{"formula": "monoclinic HfO2HCl", "sg": "P21/m", "xc": "HSE06 hybrid DFT", "heat of formation [eV atom⁻¹]": -2.41}
{"formula": "NiMn2VO6", "sg": "P-1", "xc": "r2SCAN+rVV10", "heat of formation [eV atom⁻¹]": -2.10}
{"formula": "orthorhombic vanadium oxide VO2", "sg": "Pca21", "xc": "DFT (PBE)", "heat of formation [eV atom⁻¹]": -2.19, "observed": "VO2 (P21/c): formation enthalpy = -713.8 kJ/mol (298 K, Kubaschewski thermochemical tables)"}
{"formula": "NbVCo2Sb2", "sg": "I-42d", "xc": "DFT (PBE)", "heat of formation [eV atom⁻¹]": -0.23}
{"formula": "orthorhombic intermetallic Y13Co4Ni2", "sg": "Immm", "xc": "r2SCAN meta-GGA", "heat of formation [eV atom⁻¹]": -0.06}
{"formula": "orthorhombic rubidium iron chloride RbFeCl3", "sg": "Amm2", "xc": "r2SCAN+rVV10", "heat of formation [eV atom⁻¹]": -1.66}
{"formula": "monoclinic rubidium potassium yttrium bromide Rb2KYBr6", "sg": "P21/c", "xc": "r2SCAN+rVV10", "heat of formation [eV atom⁻¹]": -2.09}
{"formula": "tetragonal Cu4Rb4Br8Cl3", "sg": "P4/mmm", "xc": "r2SCAN+rVV10", "heat of formation [eV atom⁻¹]": -1.19}
{"formula": "orthorhombic Cu3SiS4", "sg": "Pmn21", "xc": "DFT (PBE)", "heat of formation [eV atom⁻¹]": -0.43}
{"formula": "Sr3LaP3", "sg": "C2", "xc": "r2SCAN meta-GGA", "heat of formation [eV atom⁻¹]": -1.44}
{"formula": "monoclinic MnBiO3", "sg": "C2/c", "xc": "r2SCAN+rVV10", "heat of formation [eV atom⁻¹]": -1.75}
{"formula": "orthorhombic Mn2CsAsPo", "sg": "Cmcm", "xc": "r2SCAN+rVV10", "heat of formation [eV atom⁻¹]": -0.67}